We ran r2SCAN+D3(BJ) on neutral hydrogen at an interstitial site in In5GaTeSe5 [P3m1] (36-atom supercell, referenced to the pure elements) and found that its energy of formation is 1.89 eV. We ran vdW-DF3-opt1 on a neutral Bi vacancy in SrBiAs [Cmcm] (30-atom cell) (remark: doubtful: the cells may differ in a second way, such as a distortion that only some of them made, so their differences needn't come from the stated change) and found that its density of states N(E) averaged over approximately EF ± 0.4 eV is 0.395 states/eV per atom. When the Cs2ThH2S4(110) surface [P-1] (t_film = 6.5 Å) is calculated with HSE12s, the theoretical band gap is 3.44 eV. When a neutral zinc vacancy (site 1 of 3) in Cd3HgZn3S7 [R3m] (42-atom supercell, referenced to the pure elements) is calculated with r2SCAN+D3(BJ) (remark: doubtful: it includes the strain energy of another functional's geometry), the energy of formation is 4.57 eV. When the (010) surface of SrSiO3 [Pna21] (11.3 Å film) is calculated with r2SCAN+D3(BJ)-ATM, the theoretical direct band gap is 4.543 eV. We ran HSE06 on the (100) surface of BaMgPF [P4/nmm] (8.6 Å film) and found that its nearest-neighbor distance averaged over all atoms is 2.523 Å, its distance between the top and bottom atomic planes of the slab is 6.469 Å and its min. internuclear distance is 2.444 Å. We ran PBEsol on BaCuMnSe3 [Cmcm] (remark: without LO-TO splitting) and found that its highest phonon wavenumber at q = 0 (without LO–TO splitting) is 209 cm-1. We ran r²SCAN on ceria (cerium(IV) oxide) [Fm-3m] and found that its volume is 13.4 A^3/atom. In the lab, it shows a volume of 13.18 Å³/atom (298 K, diffraction).